Calculated properties

* EuPbSeTe (R3m): PBEsol largest spin moment on one atom 6.614 μB
* ScAu2CrO4 (P-3m1): WC largest spin moment on one atom 2.746 μB
* SrVSi3O9 (P-6c2): PBE+U largest spin moment on one atom 1.010 μB
* hexagonal Gd2O3: PBE largest spin moment on one atom 6.884 μB
* Ca2Mn2N (P4/mmm), +1% (001) biaxial strain, out-of-plane dimension fixed: r²SCAN+rVV10 (remark: doubtful: differences from other cells or methods may come from unequal k-meshes, smearings or other settings) largest spin moment on one atom 4.192 μB
* perovskite RbMnF3 (Pm-3m): r²SCAN0 largest spin moment on one atom 4.644 μB
* Sb2RuAlO6 (C2/m), P = 6 GPa: PBEsol (remark: doubtful) largest spin moment on one atom 0.406 μB
* NaFeO2 (C2/m): PBE (remark: doubtful) largest spin moment on one atom 3.625 μB; vs experimental value: NaFeO2 (β, Pna21): ordered moment 4.2 μB (for Fe, 290 K)
* Cr4Ru3CoPb4 (Imm2): PBE largest spin moment on one atom 2.420 μB
* CaFeSi2O6 (C2/c), antiferromagnetic order between adjacent (001) planes: PBE largest spin moment on one atom 3.769 μB
* cubic EuTiO3, -2.4% isotropic strain within the (110) plane: PBEsol largest spin moment on one atom 6.486 μB, energy relative to the unstrained cell 16.53 meV/atom, mean in-plane stress, positive in tension -9.481 GPa
* MoVSe4 (P-6m2): WC largest spin moment on one atom 1.009 μB
* BaMnSb2 (I4/mmm), P = 1.5 GPa: LDA largest spin moment on one atom 3.893 μB; vs experimental value: BaMnSb2 (I4/mmm): ordered moment 3.95 μB (for Mn, at 4 K, by neutron diffraction, on a single crystal)
* BaV4O8 (C2/m): r2SCAN largest spin moment on one atom 1.770 μB
* FeNiSiO4 (Pnma): PBE+U largest spin moment on one atom 3.750 μB
* HfVO4 (P-4m2), on the lattice of HfSnO4: r2SCAN largest spin moment on one atom 1.126 μB
* rutile NiF2: PBE+U largest spin moment on one atom 1.790 μB; vs experimental value: ordered moment 2 μB (tetragonal, for Ni, 23 K)
* ilmenite-type MnGeO3 (R-3): r²SCAN+rVV10 largest spin moment on one atom 4.496 μB; vs experimental value: ordered moment 4.6 μB (for Mn, 4.2 K, time-of-flight neutron powder diffraction)
* SrInVO4 (Pnma): PBE+U largest spin moment on one atom 1.910 μB
* CsCrP2Se7 (C2): HSEsol largest spin moment on one atom 3.159 μB
* O3-KCrS2: PW91+U largest spin moment on one atom 3.009 μB; vs experimental value: ordered moment 3.04 μB (for Cr, powder neutron diffraction)
* VFeO2F2 (Pmc21): PBE+U largest spin moment on one atom 4.280 μB
* Ni3As2O8 (Cmce): PBE+U largest spin moment on one atom 1.790 μB
* Na4Ag2Mn3O6 (C2/c): PBE+U largest spin moment on one atom 4.510 μB